Simulation summary

rock-salt potassium fluoride (+3% biaxial strain in the (001) plane) was studied in PBE0@PBE, where its computed Eg equals 8.87 eV. When unstrained KF (Fm-3m) is measured, the band gap is 11.0 eV.
rock-salt titanium(III) nitride (+3.6% uniaxial strain along [001]) was studied in MEAM (force field), where its atomic volume equals 9.8 Å³ per atom. In experiments on unstrained TiN (Fm-3m), the volume is 9.51 Å³/atom (diffraction).